| compound | space group | system | method | result | measured |
|---|---|---|---|---|---|
| omega-phase Ti | - | - | GFN1-xTB (tight binding) | average volume per atom 18.2 A^3/atom | Ti (P63/mmc): volume 17.64 Å³/atom (diffraction) |
| TaTiSi | P6̄2m | - | PET-OMat-S (machine-learned potential) | lowest ω_opt(Γ) (< 0 if imaginary) 117.4 1/cm | - |
| TiTaRe₂ | Pmmm | - | DFT (r2SCAN) | formation energy from the elements -0.32 eV/atom | - |
| orthorhombic RuB₂ | - | (010)-plane biaxial strain: -0.5% | HSE12 | calculated band gap 0.00 eV | unstrained RuB2 (Pmmn): band gap 0 eV (a metal, no gap) |